Calculated properties

Ba₂NiRuTe₆ (No. 11) | r2SCAN | atomic volume 30.5 A^3/atom
Ba₂NbMoO₆ (No. 225) | r2SCAN | atomic volume 13.7 A^3/atom
CoPdGe (No. 63) | r2SCAN | atomic volume 13.7 A^3/atom
CrRu₃Si₄ (No. 146) | r2SCAN | atomic volume 12.8 A^3/atom
MgMn₄Ge₃ (No. 162) | r2SCAN | atomic volume 15.9 A^3/atom
VMn₂C (No. 62) | r2SCAN | atomic volume 10.1 A^3/atom
BaMg₂Te₃ (No. 9) | r2SCAN | atomic volume 36.2 A^3/atom
ZnGa(CN2)N (P-421m) | HSE06+D3 | atomic volume 12.1 A^3/atom
Lu₂O₃ (No. 167), non-spin-polarized | r2SCAN+U | atomic volume 13.6 A^3/atom [experiment: Lu2O3 (I213): volume = 13.94 Å³/atom (diffraction)]
W₄Si₃ (No. 129) | r2SCAN | atomic volume 14.3 A^3/atom
YRhZnSi (I41/amd) | r2SCAN | atomic volume 17.8 A^3/atom
NaNi3Te2O12 (P-3) | r2SCAN | atomic volume 11.1 A^3/atom